According to DFT-PBEsol, Ga7N2P3As2 (Cm) has a heat of formation of -0.3 eV/atom.
At the DFT (r2SCAN) level, NbSiC2 (P3m1) (-1.2% axial strain in the [0001] direction) shows a density of states within about 0.4 eV of the Fermi energy of 0.200 states/eV per atom, a total energy per atom referenced to zero strain of 2.302 meV/atom and a uniaxial stress (tension positive) of -4.703 GPa.
According to SevenNet-0 (machine-learned potential), ZrHfMn (Imma) has a heat of formation of 0.0 eV/atom.
According to DFT-PBE, a two-dimensional structure of cadmium bromide (CdBr2) has a VBM depth below vacuum of 7.3 eV.
At the vdW-DF-cx level, SnGeS4 (P-3m1) (+2.25% shear strain between [11-20] and [0001]) (remark: doubtful) shows a me* of 0.36 m_0.
At the DFT-PBE level, NaAu3Se2 (P-3m1) shows a volumetric mass density of 7.628 g/cc, an avg. NN distance rNN of 2.675 Å, a unit-cell parameter a of 5.927 Å, a c-axis length of 5.523 Å and a mean distance d_avg of the 18 nearest atoms from the Na site of 3.883 Å.
According to DFT-PBE, ordered Hf0.5Zr0.25Ti0.25O2 (P-42m) ((001) plane strained biaxially by -1.5%) has an avg. in-plane stress (+ = tension) of -6.555 GPa.
According to optB88-vdW, TaMoS3Se (P-3m1) has a density of states within about 0.4 eV of the Fermi energy of 0.334 states/eV per atom.
At the DFT-PBEsol level, WTiSi2 (Pmc21) (+1% biaxial strain in the (001) plane) shows a density of states within about 0.2 eV of the Fermi energy of 0.694 states/eV per atom, a total energy per atom referenced to zero strain of 2.836 meV/atom and an avg. in-plane stress (+ = tension) of 3.336 GPa.
At the MACE-MPA-0 (machine-learned potential) level, Sn2Cu3Ag3 (Pmm2) shows a wavenumber of the lowest-lying optical phonon at the Brillouin zone centre (negative if imaginary) of 38.65 cm^-1.
According to revTPSS, rock-salt SnSb (Fm-3m) has a density of states within about 0.2 eV of the Fermi energy of 0.438 states/eV per atom and an avg. Fermi velocity vF of 13.70 10⁵ m/s.
According to PET-OMAD-S+D3(BJ) (machine-learned potential), ordered GaTe0.5Se0.5 (P63mc) has a second-order elastic constant C44 of 13.76 GPa and a Poisson's ratio from the Hill-averaged bulk and shear moduli of 0.256.
At the DFT (r2SCAN) level, TiSiN2O (Cc) (+2.4% biaxial strain in the (010) plane) shows a mean atomic volume of 14 Å³/atom.
According to hybrid DFT (HSE06), ordered Si0.5Ge0.5 (P-6m2) ((10-10) plane strained biaxially by -0.5%) has a computed Eg of 0.9 eV. Measurements on Si0.5Ge0.5 (alloy, amorphous) find an optical gap of 1.43 eV (film, hydrogenated a-Si,Ge:H, about 50 at.% Ge, magnetron sputtered, Tauc plot).
According to PET-OMat-S (machine-learned potential), MoCrN2 (P3m1) has a heat of formation of -0.4 eV/atom.
At the DFT-PBE level, a two-dimensional structure of ordered GeS0.5Se1.5 (in the Sn2SSe3 lattice) (remark: doubtful) shows an EA of 5.8 eV.
According to DFT-PBE, ordered Ba0.5Sr0.5TiO3 (Pmm2) has a mean atomic volume of 13 Å³/atom.
According to DFT (LDA), tellurium dibromide (TeBr2) (P42/mnm) (pressure: 2 GPa) has a computed minimum direct band gap of 0.603 eV.
According to MACE-MPA-0+D3(BJ) (machine-learned potential), SnPtS2Se2 (Pm) (+2.4% uniaxial strain along [010]) has a mean atomic volume of 22 Å³/atom.
At the LAK level, HfZrN2 (P4/mmm) shows a mean atomic volume of 12 Å³/atom.
At the DFT-PBE level, Ge3Si3N8 (R3) (+1.2% biaxial strain in the (10-10) plane) shows an avg. in-plane stress (+ = tension) of 5.136 GPa.
At the MACE-MPA-0 (machine-learned potential) level, marcasite-type osmium diphosphide (-1% axial strain in the [100] direction) shows a mean atomic volume of 15 Å³/atom. As measured, unstrained OsP2 (Pnnm) has a volume of 14.64 Å³/atom (diffraction).
At the DFT-PBEsol level, CoPtNi (Imm2) (+1% biaxial strain in the (001) plane) shows a density of states within about 0.2 eV of the Fermi energy of 1.023 states/eV per atom, an avg. Fermi velocity vF of 3.053 10⁵ m/s, a spin polarization near the Fermi level of -63.90 % and a largest local magnetic moment (spin contribution) of 1.881 μB.
At the DFT-PBEsol level, Si2N2O (Cmc21) (-4.5% biaxial strain in the (010) plane) shows a mean atomic volume of 11 Å³/atom. Experiment gives unstrained Si2N2O (Cmc21) a volume of 11.82 Å³/atom (diffraction).